When Cu2InGaSeS3 (P1) is calculated with r2SCAN, the volume is 21 Å3/atom. When trigonal AgScSe₂ (No. 164) is calculated with r2SCANh, the volume is 22 Å3/atom. We ran r2SCAN on monoclinic Sr₃CaPd (No. 8) and found that its volume is 41 Å3/atom. When orthorhombic TbTeBr (No. 59) is calculated with r2SCAN, the volume is 36 Å3/atom. We ran r2SCAN on Pr2Ni2Cd (P4/mbm) and found that its volume is 22 Å3/atom. Experimentally, Pr2Ni2Cd (P4/mbm) has a volume of 21.60 Å³/atom (diffraction). We ran r2SCAN on TiAlGe (I41/amd) and found that its volume is 16 Å3/atom. We ran r2SCAN on La2Pd3Al2 (Cmcm) and found that its volume is 21 Å3/atom. When orthorhombic Gd₃CuO₆ (No. 65) is calculated with r2SCAN+U, the volume is 14 Å3/atom. When tetragonal Ag₂HgGeS₄ (No. 121) is calculated with r2SCAN+rVV10, the volume is 23 Å3/atom. We ran r2SCAN+rVV10 on hexagonal Hf₂GaN (No. 194) and found that its volume is 15 Å3/atom. We ran r2SCAN on La3ZnO6 (Cmc21) and found that its volume is 16 Å3/atom. We ran HSEsol on tetragonal Cu₂BeSiTe₄ (No. 121) and found that its volume is 24 Å3/atom.